Calculated properties

Within HSE06@PBE, gallium aluminum oxide (GaAlO$_3$) (R$\bar{3}$) is found to have a theoretical E$_g$ of 5.87 eV. Experimentally, GaAlO3 (alloy, R-3c) has a band gap of 6.45 eV (film, XPS energy-loss onset). A (11$\bar{2}$0)-oriented surface of Si$_3$C (R3m) (slab thickness = 6.8 Å) was studied in GGA-PBE, where its average nearest-neighbor distance equals 1.987 angstrom, its extent of the slab's atomic coordinates along the surface normal equals 6.522 angstrom and its shortest interatomic distance equals 1.839 angstrom. tungsten titanium oxide (WTi$_3$O$_8$) (Cmmm) was studied in GGA-PBEsol, where its lattice parameter a equals 6.540 angstrom, its length of lattice vector b equals 6.657 angstrom and its c-axis lattice parameter equals 5.857 angstrom. I substituting for Se in Hg2SSe (P3m1) (1 in 9) was studied in r²SCAN, where its lattice parameter a equals 4.319 angstrom, its c-axis lattice parameter equals 7.076 angstrom, its average distance from the dopant site to its 4 nearest neighbors equals 3.089 angstrom and its change in average atomic volume equals 2.287 %.